Simulation summary

We ran PBE+D3(BJ) on rocksalt LiBr and found that its volume is 19.5 Å³ per atom. When it is measured, the volume is 20.81 Å³/atom (diffraction). When Cd3SSe2 [No. 146] is calculated with DFT (PBEsol), the volume is 27.1 Å³ per atom. When beta-Sn3N4 [No. 176] (-4.5% strain along the [0001] axis, no transverse cell relaxation) is calculated with PBE0@PBE, the calculated band gap is 2.16 eV. In the lab, unstrained Sn3N4 (γ, spinel, Fd-3m) shows a band gap of 1.55 eV. When MgCd2SeTe2 [No. 8] (uniaxial [010] strain of -1.5%) is calculated with r²SCAN+D4, the calculated smallest direct gap is 1.523 eV. We ran DFT (PBEsol) on PtPdGeSi [P4mm] and found that its density is 11.20 g/cm³, its mean distance to the nearest neighbour is 2.469 Å, its lattice constant a is 3.457 Å, its lattice constant c is 4.989 Å and its mean distance from the Pd site to its 6 nearest neighbours is 2.551 Å. We ran r2SCAN meta-GGA on a sheet of In2SeS and found that its lowest optical phonon at the zone centre (negative if imaginary) is 72.47 cm⁻¹. We ran DFT (PBEsol) on ordered Sc0.6In0.4N [No. 12] (uniaxial [001] strain of +1%) and found that its lattice constant a is 10.66 Å, its lattice constant b is 3.215 Å, its lattice constant c is 7.912 Å, its density is 6.099 g/cm³, its mean distance to the nearest neighbour is 2.239 Å and its shortest distance from Sc to its first shell of neighbours is 2.206 Å. When ordered PbZr0.5Ti0.5O3 [No. 123] is calculated with DFT (PBEsol), the hole mass (harmonic mean over directions) is 0.430 m_e, the shear modulus (Hill average) is 89.49 GPa, the Young's modulus (Hill average) is 230.1 GPa, the elastic constant C11 is 298.1 GPa and the elastic constant C12 is 136.7 GPa. As measured, PbZr0.5Ti0.5O3 (alloy) has a shear modulus of 30 GPa (ceramic, sample possibly porous). We ran mBJ on LiBiO3 [No. 12] and found that its mean electron effective mass is 0.58 electron masses. When ordered Ta0.5Nb0.5C [No. 187] (100% unlike-species pairs, P-6m2 ordering) is calculated with r2SCAN meta-GGA (remark: doubtful: it includes the strain energy of another functional's geometry), the energy relative to the P-6m2 order with 33% unlike pairs is -0.392 meV/atom. When SnPtS4 [No. 10] ((001) biaxial strain, ε = -1.5%) is calculated with MACE-MPA-0+D3(BJ) (machine-learned potential), the energy relative to the unstrained cell is 2.851 meV/atom and the mean in-plane stress, positive in tension is -1.504 GPa. We ran PET-OMat-S (machine-learned potential) on HfSi3C2Ge2 [No. 156] and found that its elastic constant C44 is 44.56 GPa, its Poisson's ratio (Hill average) is 0.306, its longitudinal speed of sound in a polycrystal is 5.599 km/s, its transverse speed of sound in a polycrystal is 2.963 km/s and its elastic Debye temperature is 382.2 K. We ran DFT (PBEsol) on Cu2GaAlTe4 [I-4] and found that its volume is 26.9 Å³ per atom. We ran DFT (PBEsol) on BiNbO4 [No. 115] (remark: doubtful) and found that its mean electron effective mass is 0.70 electron masses. When ScInS2Se [No. 10] is calculated with r²SCAN+rVV10 (remark: doubtful: the gap is so narrow that the bands may be inverted), the mean electron effective mass is 0.29 electron masses. When Mn6PbGeC2 [No. 123] is calculated with revPBE, the calculated band gap is 0.00 eV. We ran SevenNet-0 (machine-learned potential) on LiCo6In3Sb3 [P-6m2] (remark: without LO-TO splitting) and found that its highest zone-center phonon frequency is 368 cm⁻¹. When Pb2Zr2N3F3 [No. 47] is calculated with DFT (PBEsol), the volume is 14.9 Å³ per atom. When SrPbHf2O6 [P4/mmm] is calculated with DFT (PBE), the volume is 14.4 Å³ per atom. When TiPdSi2 [No. 11] ((100) biaxial strain, ε∥ = +2.4%, ε⊥ = 0) is calculated with PET-OMAD-S (machine-learned potential), the energy relative to the unstrained cell is 14.96 meV/atom and the mean in-plane stress, positive in tension is 6.529 GPa. We ran DFT (PBEsol) on Ni3O4 [No. 227] ((001) biaxial strain, ε = +1%) and found that its density is 6.168 g/cm³, its mean distance to the nearest neighbour is 1.893 Å, its shortest distance from O to its first shell of neighbours is 1.883 Å, its longest distance from O to its first shell of neighbours is 1.932 Å and its strain normal to the (001) plane is -1.324 %. When AlB3N4 [No. 187] is calculated with DFT-LDA, the mean electron effective mass is 0.65 electron masses. We ran DFT (PBE) on CsOs2O6 [No. 227] and found that its lattice constant a is 10.28 Å, its density is 7.454 g/cm³, its mean distance to the nearest neighbour is 2.073 Å, its shortest distance from Cs to its first shell of neighbours is 3.197 Å and its longest distance from Cs to its first shell of neighbours is 3.198 Å. Experiment gives CsOs2O6 (Fd-3m) a = 10.149 Å (β-pyrochlore). When KAg2PS4 [No. 121] is calculated with PET-OMat-S (machine-learned potential), the formation energy is -0.49 eV per atom.